First-principles data

Calculations on Fr2AgInF6 (Fm-3m, No. 225) with HSEsol yield a cell volume per atom of 18.6 Å³/atom. With r²SCAN, we obtain for Sr2Ga3Si4 (P21/m, No. 11) a cell volume per atom of 22.8 Å³/atom. With r²SCAN+U, we obtain for V2SiO5 (Fddd, No. 70) a cell volume per atom of 11.2 Å³/atom. With r²SCAN+rVV10, we obtain for CuGaP (P63/mmc) a cell volume per atom of 15.1 Å³/atom. Calculations on CsFeO2 (P21, No. 4) with r²SCAN+U yield a cell volume per atom of 20.3 Å³/atom. With r²SCAN+rVV10, we obtain for PtAlCrSe4 (P2/m) a cell volume per atom of 21.9 Å³/atom. Calculations on Fe2Ru3Ga (P-3m1, No. 164) with r²SCAN yield a cell volume per atom of 13.2 Å³/atom. With r²SCAN+rVV10, we obtain for Ag4CoS3 (Pca21) a cell volume per atom of 18.2 Å³/atom. Calculations on Ba7B38O6 (R-3, No. 148) with r²SCAN yield a cell volume per atom of 11.1 Å³/atom. Calculations on Ta2PtSn3 (P2/c, No. 13) with r²SCAN yield a cell volume per atom of 21.7 Å³/atom. With r²SCAN, we obtain for Cs4RbAu5 (P4/mmm) a cell volume per atom of 38.0 Å³/atom. Calculations on MgF2 (P-62m) with r²SCAN yield a cell volume per atom of 9.2 Å³/atom. Experiment gives MgF2 (P42/mnm) a volume of 10.87 Å³/atom (diffraction). With r²SCAN, we obtain for half-Heusler TiIrSb a cell volume per atom of 19.3 Å³/atom. With r²SCAN+rVV10, we obtain for YMg3AsP2 (R-3m, No. 166) a cell volume per atom of 22.6 Å³/atom. Calculations on TeO3 (R-3c, No. 167) with SCAN yield a cell volume per atom of 11.5 Å³/atom. When it is measured, the volume is 11.35 Å³/atom (diffraction). Calculations on ordered Ga0.6Al0.4N (P3m1, No. 156) with r²SCAN yield a cell volume per atom of 11.0 Å³/atom. With r²SCAN, we obtain for TiW3Si2 (P1, No. 1) a cell volume per atom of 14.6 Å³/atom. With r²SCAN, we obtain for Mn3Zn (Pmmn, No. 59) a cell volume per atom of 14.5 Å³/atom. Calculations on Al2VO4 (Imma, No. 74) with r²SCAN+U yield a cell volume per atom of 9.6 Å³/atom. With r²SCAN, we obtain for ScNi2Si3 (I4/mmm) a cell volume per atom of 14.0 Å³/atom. With r²SCAN+U+rVV10, we obtain for VSeF2 (I4/mmm) a cell volume per atom of 18.1 Å³/atom. Calculations on NaGaAl2As2Se2 (P-4m2) with r²SCAN yield a cell volume per atom of 24.8 Å³/atom. With r²SCAN+rVV10, we obtain for RuIrTaSe6 (Cm) a cell volume per atom of 19.8 Å³/atom. With HSE06+D3, we obtain for TiW2O7 (I-4m2) a cell volume per atom of 12.4 Å³/atom.